According to r2SCAN meta-GGA, CdCuZn2 (space group P4/mmm) (on the lattice of AgCuZn2) has a computed band-gap energy of 0.00 eV.
According to HSE06 hybrid DFT, AgInTe2 (space group I-42d) (+1.5% uniaxial strain along [110]) has a computed band-gap energy of 0.96 eV. In experiments on unstrained AgInTe2 (chalcopyrite, I-42d), the band gap is 0.97 eV (300 K).
According to r2SCAN+D3(BJ), wolframite-type ScNbO4 (space group P2/c) has a computed band-gap energy of 4.01 eV. Measurements on it find a band gap of 4.8 eV (monoclinic wolframite-type, powder, UV-vis diffuse reflectance).
At the HSE06 hybrid DFT level, V2GaC (space group P63/mmc) (-1.5% biaxial strain in the (0001) plane) shows a computed band-gap energy of 0.00 eV.
According to r2SCAN meta-GGA, Hg2InAlBr4 (space group P1) (on the lattice of Hg2InAlCl4) has a computed band-gap energy of 1.24 eV.
According to Hartree-Fock, Li3NbO4 (space group I4/mmm) has a computed band-gap energy of 10.71 eV.
At the DFT-LDA level, ordered MgTe0.5Se0.5 (space group P4/nmm) (4 + 4 superlattice) shows a computed band-gap energy of 0.64 eV.
At the HSE06 hybrid DFT level, ZrHfNi2Ge4 (space group P4mm) shows a computed band-gap energy of 0.00 eV.
At the PBEsol+D3 level, Na2SrPbI6 (space group R3) shows a computed band-gap energy of 3.28 eV.
At the DFT (PBEsol) level, Rb3K3Hg3Te2Se (space group Imm2) (at 1 GPa) shows a computed band-gap energy of 1.86 eV.
According to HSE06 hybrid DFT, Nb2Pd (space group I4/mcm) (-1.6% biaxial strain in the (001) plane) has a computed band-gap energy of 0.00 eV.
According to HSE06 hybrid DFT, MoRhCu2 (space group P4/mmm) (remark: doubtful: it relaxed to a cell whose proportions differ from the given one's by over 8%) has a computed band-gap energy of 0.00 eV.